Computed values

Q: What does DFT (PBE) give for AlN (space group Fm-3m) (-3% biaxial strain in the (110) plane) (remark: without LO-TO splitting)?
A: The highest-frequency Γ mode without LO–TO splitting is 565 cm^-1.
In experiments on AlN (F-43m), the highest zone-centre phonon is 646 cm⁻¹ (film, infrared spectroscopic ellipsometry).

Task: estimate the optB88-vdW result for TaCu (space group C2/m, No. 12).
Answer: DOS within ~0.2 eV of EF 0.683 states/eV per atom

Task: estimate the DFT (PBE) result for GeBiSbS4 (space group I-4m2, No. 119).
Answer: average volume per atom 24 A^3/atom

Q: What does MACE-MPA-0 (machine-learned potential) give for Al3NSb2 (space group P3m1, No. 156) (biaxial ε∥ = -3.6%, (0001) plane) (remark: doubtful: it relaxed to a cell whose proportions differ from the given one's by over 8%)?
A: The elastic strain energy is -0.261 meV/atom and the mean in-plane stress σ∥ (positive = tensile) is 0.635 GPa.